How well do first-principles methods describe C12H22CoN4O6 (P-1)?

Volume: calculated: r²SCAN+rVV10 8.32 Å³/atom | expt.: 8.88 Å³/atom (100 K, diffraction)